In the lab, P4O10 (R3c) shows a formation enthalpy of -2984 kJ/mol (hexagonal, 298 K). At the revPBE+D3 level, hexagonal phosphorus pentoxide in R3c, #161 shows a formation energy per atom of -1.81 eV/atom.
According to MS2, chromium germanium carbide MAX phase has a formation energy per atom of -0.04 eV/atom.
Experimentally, AuSe (C2/m) has a formation enthalpy of -7.9 kJ/mol (monoclinic, 298 K). According to B3LYP, monoclinic gold monoselenide (AuSe) in C2/m, #12 (remark: it relaxed far from the starting structure) has a formation energy per atom of -0.22 eV/atom.
When Co2MnSn (Fm-3m) is measured, the formation enthalpy is -62.41 kJ/mol (powder, 298 K, high-temperature direct synthesis calorimetry). According to PET-OMat (a learned potential that was trained on PBE), at its own relaxed structure and not DFT's, full-Heusler Co2MnSn has a formation energy per atom of -0.11 eV/atom.
According to vdW-DF2, Na2Mg(CO3)2 in R-3 has a formation energy per atom of -2.07 eV/atom.
As measured, CdGeAs2 (I-42d) has a formation enthalpy of -64.8 kJ/mol. At the MS2 level, chalcopyrite CdGeAs2 in I-42d shows a formation energy per atom of -0.08 eV/atom.
Experiment gives CeAl2 (Fd-3m) a formation enthalpy of -42 kcal/mol (298 K). According to B3LYP, cubic cerium dialuminide (CeAl2) in Fd-3m, #227 has a formation energy per atom of -0.61 eV/atom.
According to optB86b-vdW, tetragonal terbium tetraboride (TbB4) in P4/mbm, #127 has a formation energy per atom of -0.64 eV/atom.
Experimentally, OsS2 (Pa-3) has a formation enthalpy of -35 kcal/mol (298 K). According to BLYP, pyrite-type osmium disulfide has a formation energy per atom of -0.27 eV/atom.
In the lab, Na2B4O7 (P-1) shows a formation enthalpy of -777.7 kcal/mol (298 K, crystalline). At the HSEsol level, α-Na2B4O7 in P-1 shows a formation energy per atom of -2.51 eV/atom.
According to MS2, wakefieldite-(Nd) (neodymium vanadate) has a formation energy per atom of -3.07 eV/atom.
According to RPBE, tetragonal La3Si2 in P4/mbm, #127 has a formation energy per atom of -0.62 eV/atom.
At the SCAN level, triclinic AgPd(IO3)3 in P-1, #2 shows a formation energy per atom of -0.37 eV/atom.
In experiments on MgBr2 (P-3m1), the formation enthalpy is -517.4 kJ/mol (C6, trigonal, 298 K). According to vdW-DF2, trigonal magnesium bromide (MgBr2) in P-3m1, #164 has a formation energy per atom of -1.60 eV/atom.
At the r2SCAN+D4 level, cubic MnV2O4 in Fd-3m, #227 shows a formation energy per atom of -2.53 eV/atom.
Experimentally, ZnSb (Pbca) has a formation enthalpy of -3.6 kcal/mol (298 K). According to DFT-PBE, orthorhombic zinc monoantimonide has a formation energy per atom of -0.03 eV/atom.
As measured, CaZrO3 (Pnma) has a formation enthalpy of -1776 kJ/mol (powder, 298.15 K, hydrofluoric acid solution calorimetry). According to SCAN, cubic perovskite calcium zirconate has a formation energy per atom of -3.43 eV/atom.
At the HSE06+D3 level, orthorhombic terbium scandate (TbScO3) in Pnma, #62 shows a formation energy per atom of -3.81 eV/atom.
When ZrMo2 (Fd-3m) is measured, the formation enthalpy is -17.4 kJ/mol (powder, high-temperature direct synthesis calorimetry). According to revPBE+D3, C15 ZrMo2 in Fd-3m has a formation energy per atom of -0.10 eV/atom.
At the rVV10 level, cubic Fe2VSn in Fm-3m, #225 shows a formation energy per atom of 0.00 eV/atom.
When Li(H2SeO3)(HSeO3) (Pc) is measured, the formation enthalpy is -1371.7 kJ/mol (single crystal, 298.15 K, solution calorimetry). At the r2SCAN+rVV10 level, monoclinic lithium trihydrogen selenite (Li(H2SeO3)(HSeO3)) in Pc, #7 shows a formation energy per atom of -1.14 eV/atom.
According to DFT-HSE06, cubic Li2ZnGe in F-43m, #216 has a formation energy per atom of -0.36 eV/atom.
According to vdW-DF3-opt2, tetragonal barium manganese arsenide (BaMn2As2) in I4/mmm, #139 has a formation energy per atom of -0.68 eV/atom.
Experimentally, LiAlSi2O6 (C2/c) has a formation enthalpy of -3053.5 kJ/mol (spodumene, 298.15 K). According to vdW-DF3-opt2, monoclinic LiAlSi2O6 in C2/c, #15 has a formation energy per atom of -2.96 eV/atom.
When As2O5 (P212121) is measured, the formation enthalpy is -915.9 kJ/mol, or -1.356 eV/atom (298 K). According to vdW-DF-cx, orthorhombic arsenic pentoxide has a formation energy per atom of -1.17 eV/atom.
At the PBE0 level, hexagonal Gd5Si3 in P63/mcm, #193 shows a formation energy per atom of -0.73 eV/atom.
At the r2SCANh level, defect chalcopyrite HgIn2Te4 in I-4 shows a formation energy per atom of -0.45 eV/atom.
Experimentally, FeSe (P4/nmm) has a formation enthalpy of -75.3 kJ/mol (298 K). At the revTPSS level, beta-iron selenide in P4/nmm, #129 shows a formation energy per atom of -0.24 eV/atom.
In the lab, Fe3P (I-4) shows a formation enthalpy of -164.1 kJ/mol (298 K, relative to white phosphorus). According to DFT-r2SCAN, Fe3P in I-4 has a formation energy per atom of -0.26 eV/atom.
At the optB88-vdW level, InNbO4 in P2/c shows a formation energy per atom of -2.48 eV/atom.
According to DFT-HSE06, cubic HoNiSb in F-43m, #216 has a formation energy per atom of -1.08 eV/atom.
When SnS (Pnma) is measured, the formation enthalpy is -100 kJ/mol, or -0.518 eV/atom (298 K). According to rev-vdW-DF2, alpha-tin monosulfide has a formation energy per atom of -0.54 eV/atom.